Simulation summary

compound & space group & experiment & theory & calculated bandgap energy [eV] \\
\hline
In3GaP4 & Pm & In0.75Ga0.25P (P63mc): band gap 1.6 eV (nanostructure, 10 K, photoluminescence assigned to band-to-band emission) & HSEsol & 1.23 \\
HfWO$_{5}$ & Pmn2$_{1}$, No. 31 & - & HSE06@PBE & 2.58 \\